PET-MAD-S 1.6+D3(BJ) (machine-learned potential) run on In2Cu2S3Se (#5) finished: volume = 22 Å³ per atom
PBE run on clinopyroxene magnesium metagermanate (#15), at 4.5 gigapascals finished: volume = 11 Å³ per atom [experimental value: MgGeO3 (C2/c) at ambient pressure: volume = 10.88 Å³/atom (293 K, diffraction)]
MEAM (force field) run on AlNi4Ti (#216) finished: volume = 12 Å³ per atom
MACE-MPA-0 (machine-learned potential) run on copper cobaltite (#227) finished: volume = 10 Å³ per atom
PBE+D3(BJ) run on Al3B5N4P4 (#8), uniaxial strain ε = -4.5% along [100] finished: volume = 11 Å³ per atom
r2SCAN+rVV10 run on VBiSe4 (#187) finished: volume = 24 Å³ per atom
MACE-MPA-0 (machine-learned potential) run on W3GeSi5 (#42), uniaxial strain ε = -1% along [001] finished: volume = 14 Å³ per atom
PBE+D3(BJ) run on W3NbS7Se (#6), uniaxial strain ε = +1.5% along [010] finished: volume = 18 Å³ per atom
PET-MAD-S 1.6 (machine-learned potential) run on CuPt-type In0.5Al0.5P, -3.6% (0001) biaxial strain finished: volume = 22 Å³ per atom
MACE-MPA-0 (machine-learned potential) run on ordered MgS0.8Se0.2 (#8) finished: volume = 24 Å³ per atom
PET-OMat-S (machine-learned potential) run on In8N7As (#146) finished: volume = 16 Å³ per atom
PET-OMat-S (machine-learned potential) run on SmO (#216), at 12 gigapascals finished: volume = 18 Å³ per atom [experimental value: SmO (Fm-3m) at ambient pressure: volume = 15.52 Å³/atom (diffraction)]